Simulation summary

Ti3PtSi4 (space group Pm) by DFT (PBE) → volume 14.9 Å³ per atom
TaHfSi2 (space group P21/m) by PET-MAD-S 1.6 (machine-learned potential) → volume 15.9 Å³ per atom
TiAg (space group Pm-3m) by DFT (PBE) → volume 17.7 Å³ per atom [expt.: TiAg (P4/mmm): volume 17.17 Å³/atom (diffraction)]
Zr2CoP2 (space group P63/mmc) by DFT (PBE) → volume 16.1 Å³ per atom
monoclinic Ti3NiSi4 (space group Pm, #6) by DFT (r2SCAN) → volume 14.1 Å³ per atom
rhombohedral CaPbC2O6 (space group R-3, #148) by LDA+U → volume 12.8 Å³ per atom
cubic ordered Zr0.5Ti0.5Ir2 (space group F-43m, #216) by PET-OMAD-S (machine-learned potential) → volume 16.0 Å³ per atom
alpha-Cr by WC → volume 11.2 Å³ per atom [expt.: volume 11.99 Å³/atom (diffraction)]
trigonal TaWN2 (space group P3m1, #156), +1.6% biaxial strain in the (0001) plane by DFT (PBE) → volume 12.8 Å³ per atom
monoclinic Li4CuCoO4 (space group P2/m, #10), +1% biaxial strain in the (001) plane by DFT (PBE) → volume 9.7 Å³ per atom
Fe13Mn3 (space group P4/mmm) by PET-OMat-S (machine-learned potential) → volume 11.3 Å³ per atom
monoclinic Ni2In3 (space group C2/m, #12), at 0.5 GPa by vdW-DF-C09 → volume 17.6 Å³ per atom [expt.: Ni2In3 (P-3m1) at ambient pressure: volume 17.65 Å³/atom (diffraction)]